First-principles data

Within DFT (r2SCAN), Fe2CoNi5 (Pmmm) is found to have a DOS near E_F (about ±0.4 eV) of 0.500 states/eV per atom, a spin polarization near the Fermi level of -46.38 % and a max. atomic spin moment m_s of 3.147 Bohr magnetons.

Sn substituting for Al (site 2 of 2) in Al2AsSb (P2) (1 in 12) was studied in PET-OMat-S (machine-learned potential), where its substitutional energy equals 0.93 eV.

Experiment gives RbI (Fm-3m) an ionisation energy of 7.12 eV (photoelectric threshold). Within PBEsol+D3, the (110) facet of CsCl-type rubidium iodide (18.5 Å film) is found to have an E_vac − E_VBM of 4.76 eV.

Experiment gives CsI (phase not stated) a band gap of 6.2 eV (Tl-activated, approximate). Within DFT (PBE), B1 cesium iodide is found to have a theoretical largest spacing between adjacent energy levels near the Fermi level of 4.039 eV and a theoretical E_gap (HOMO-LUMO) of 4.039 eV.

Experiment gives bulk InGaO3 (β-Ga2O3 type, C2/m) a band gap of 3.3 eV (approximate). Within HSE06@PBE, the (100) facet of monoclinic InGaO3 (C2/m) (6.5 Å film) (remark: doubtful: differences from other cells or methods may come from unequal k-meshes, smearings or other settings) is found to have a theoretical E_gap of 3.39 eV.

Within r2SCAN+D3(BJ), a neutral vacancy on the sulfur sublattice (next to 2 Mo and 1 Ti) in TiMo2TaS8 (Pmm2) (24-atom cell) is found to have a mean radial displacement of the defect's first coordination shell (positive outward) of 0.161 Å and a maximum host-atom displacement of 0.487 Å.

Sc2Sb2S3Te3 (Cm) was studied in PBE+D3(BJ), where its V/N equals 26.7 Å³ per atom.

Within DFT (PBE), the (11-20) facet of InBP2 (R3m) (5.5 Å film) is found to have a γ_surf of 0.08 J m⁻².

The (100) facet of In3P2Sb (I-4m2) (8.6 Å film) was studied in DFT (PBEsol), where its E_vac − E_VBM equals 4.72 eV.

Bi substituting for Ge (site 4 of 5) in Si7C2Ge5 (R3m) (1 in 15) was studied in GFN1-xTB (tight binding), where its DOS near E_F (about ±0.4 eV) equals 0.117 states/eV per atom.

A nanosheet of yttrium(III) chloride (C2/m) (1 layer) was studied in DFT (LDA), where its electron affinity χ equals 3.70 eV.

In experiments on bulk BiSbSe2Te (tetradymite solid solution, R-3m), the band gap is 0.3 eV (77 K, scanning tunneling spectroscopy). A nanosheet of BiSbSe2Te (R3m) (3 layers) was studied in hybrid DFT (HSE06), where its theoretical lowest direct bandgap equals 0.833 eV.

Within PBE+D3(BJ), Ti3SnSi4S16 (I-4m2) (remark: doubtful) is found to have an average high-frequency dielectric constant of 6.765.

Within DFT (PBEsol), HfSiC2 (Cmc2_1) (under +1.5% of biaxial strain in the (10-10) plane (on the ordered crystal's own axes)) is found to have a unit-cell parameter a of 3.396 Å, a b of 5.725 Å and a c-axis lattice parameter of 10.87 Å.

A thin (100)-oriented layer of AgIn (about 7 Å thick (on the ordered crystal's own axes), with Sn for the outermost In) was studied in DFT (PBE), where its theoretical E_gap equals 0.00 eV.

A neutral Ga interstitial in In4GaAlN6 (P3m1) (36-atom cell, from the pure elements) was studied in PBE+D3(BJ) (remark: doubtful: it includes the strain energy of another functional's geometry), where its ΔE_f equals 3.56 eV.

Within HSE06@PBE, ordered WSe0.25S1.75 (R3m) is found to have a theoretical lowest direct bandgap of 2.068 eV.

A boron substitutional on carbon in TiAlC2 (R-3m) (1 in 14) was studied in DFT (PBE), where its DOS near E_F (about ±0.4 eV) equals 0.390 states/eV per atom.

Co2NiCu (I4/mmm) was studied in SevenNet-l3i5 (machine-learned potential), where its bulk modulus B equals 240 GPa.

Na4PdPtAs4 (C2/m) was studied in DFT (PBE), where its unit-cell parameter a equals 13.60 Å, its b equals 5.979 Å, its c-axis lattice parameter equals 5.738 Å, its density equals 4.934 g/cm3, its average nearest-neighbor distance equals 2.733 Å and its conventional-cell β equals 90.77 °.

Within PBE+D3(BJ), a nanosheet of 2H-lead(II) iodide (P-3m1) (1 layer) is found to have a lowest optical phonon frequency at Γ (imaginary shown as negative) of 60.88 cm⁻¹.

Within DFT (r2SCAN), the (100) facet of PtPdSi (I-4m2) (6.1 Å film) is found to have a vacuum work function of 4.92 eV.

Measurements on AlNi (B2, Pm-3m) find a formation enthalpy of -120 kJ/mol. Within WC, AlNi (C2/m) (remark: doubtful: it includes the strain energy of another functional's geometry) is found to have an E_form of -0.59 eV atom⁻¹.

Within DFT (PBEsol), the (010) facet of lithium cuprate (Immm) (7.4 Å film) is found to have a γ_surf of 0.68 J m⁻².

The (10-10) facet of Al2InN3 (P-3m1) (10.5 Å film) was studied in DFT (PBE), where its average nearest-neighbor distance equals 1.968 Å, its vertical distance between the film's topmost and bottommost nuclei equals 9.581 Å and its shortest interatomic distance equals 1.839 Å.

Within DFT (PBEsol), a neutral vacancy on the palladium sublattice in LiPd2Sn (Fm-3m) (32-atom cell, from the pure elements) is found to have a ΔE_f of 0.94 eV.

Within DFT (LDA), the (11-20) surface of CdZn4Te5 (R3m) (6.5 Å film) is found to have an electron affinity χ of 3.58 eV.

Within LAK, a tungsten substitutional on titanium in TiNbAlC (P-3m1) (1 in 8) (remark: doubtful: it includes the strain energy of another functional's geometry) is found to have a substitutional energy of 0.88 eV.

Neutral antisite molybdenum on the selenium sublattice (site 3 of 3) in Mo4SSe3Te4 (P3m1) (48-atom cell, from the pure elements) was studied in PET-OMat-S (machine-learned potential) (remark: doubtful: it includes the strain energy of another functional's geometry), where its ΔE_f equals 4.74 eV.

Experimentally, SiC (hexagonal, P63mc) has a mean surface energy of 3 J/m². The (11-20) facet of silicon carbide (R-3m) (4.6 Å film) was studied in DFT (LDA), where its γ_surf equals 2.62 J m⁻².

A sulfur substitutional on phosphorus (next to 4 Nb and 2 Ta) in ordered Ta0.5Nb0.5P (Imm2) (1 in 18) was studied in DFT (PBE), where its theoretical E_gap (HOMO-LUMO) equals 0.000 eV.

When FeRh (Pm-3m) is measured, the ordered moment is 3.1 μB (ordered, for Fe, ferromagnetic phase, approximate). B2 iron rhodium was studied in DFT (r2SCAN), where its DOS near E_F (about ±0.4 eV) equals 0.646 states/eV per atom, its spin polarization near the Fermi level equals -76.40 % and its max. atomic spin moment m_s equals 3.346 Bohr magnetons.